First-principles data

Pd4Ag [R-3m] (+2% uniaxial strain along [11-20]) was studied in PBEsol, where its cell volume per atom equals 15.0 Å³/atom. Within HSE06, InGa3Al4P8 [R3m] is found to have a cell volume per atom of 21.0 Å³/atom. When C6H8N2O3 (C2/c) at ambient pressure is measured, the volume is 9.15 Å³/atom (120 K, diffraction). Within HSE06+D3(BJ), C6H8N2O3 [C2/c] (at 3 GPa) is found to have a cell volume per atom of 7.8 Å³/atom. SrSn2Se3 [Immm] was studied in r2SCAN, where its cell volume per atom equals 28.8 Å³/atom. HfTiCSi [Pm] was studied in r2SCAN, where its cell volume per atom equals 14.1 Å³/atom. Ga3AlP2As2 [Fmm2] (+1% biaxial strain in the (100) plane) was studied in r2SCAN, where its cell volume per atom equals 21.8 Å³/atom. Within r2SCAN, Ba3Ga2Ge2 [Immm] (+1.2% biaxial strain in the (001) plane) is found to have a cell volume per atom of 31.7 Å³/atom. When Fe4O5 (Cmcm) is measured, the volume is 9.94 Å³/atom (diffraction). Fe4O5 [Cmcm] was studied in PET-OMat-S (machine-learned potential) (remark: not the ground state), where its cell volume per atom equals 10.5 Å³/atom.